FeRu₆Sn₁₄ (Im3̄m)
functional: DFT-r2SCAN
max. atomic moment: 2.55 Bohr magnetons
μ0M: 0.00 T
unsigned degree of spin polarisation at EF: 0.00 %
E(lowest non-FM order) − E(FM): -95 meV per magnetic atom

TcNiSi₂ (P2₁)
functional: DFT-r2SCAN
magnetization M: 0.00 μ_B/atom

Pt₂Al₃Si(110) surface (Pn3̄m)
functional: DFT-PBEsol
surface energy γ: 1.55 J m-2

WCrTc2 (Fm-3m)
functional: DFT-r2SCAN
E_f: 0.04 eV/atom

Pt3P4 (P1)
functional: r²SCAN+rVV10
crystallographic density Dx: 10.70 g/cm3
energy relative to the most stable decomposition products: 69 meV atom⁻¹
atomization energy per atom: 5.29 eV/atom
D(EF): 0.12 per eV per atom

SrMn₂P₂ (P3̄m1)
functional: r²SCAN+rVV10
V/N: 20.9 A^3/atom

Ca₃SeF₄ (R3̄m)
functional: DFT-r2SCAN
E_f: -3.72 eV/atom

AgFe₃S₅ (P2₁)
functional: DFT-r2SCAN
V/N: 21.2 A^3/atom

orthorhombic SnSe (Pnma), no spin
functional: r²SCAN+rVV10
crystallographic density Dx: 6.04 g/cm3
atomization energy per atom: 3.56 eV/atom
measured: SnSe (Pnma): cohesive energy 619 kJ/mol, or 3.21 eV per atom (heats of formation); SnSe (orthorhombic distorted rock salt, Pnma): density 6.18 g/cm³ (300 K)

Li₂Fe₂Ru₂O₉(101̄4) surface (P3c1)
functional: DFT-r2SCAN
surface energy γ: 1.41 J m-2

Ba₃BiSnO₄ (P4/nmm)
functional: DFT-r2SCAN
crystallographic density Dx: 6.50 g/cm3
energy relative to the most stable decomposition products: 236 meV atom⁻¹
atomization energy per atom: 4.61 eV/atom
D(EF): 0.31 per eV per atom

InVO4 (I41/a)
functional: DFT-r2SCAN
V/N: 10.9 A^3/atom
measured: InVO4 (Cmcm): volume 13.53 Å³/atom (diffraction)

BiSbSe3 (R3m), (0001) surface
functional: r²SCAN+rVV10
surface energy γ: 0.16 J m-2

Rh₂₄SiB₂₃ (P3̄m1)
functional: DFT-r2SCAN
bulk modulus K: 289 GPa

NaCl-type VH
functional: DFT-HSE06
computed band gap Eg: 0.00 eV

CaLa₃NiPd₁₁ (Fmm2)
functional: DFT-r2SCAN
magnetization M: 0.00 μ_B/atom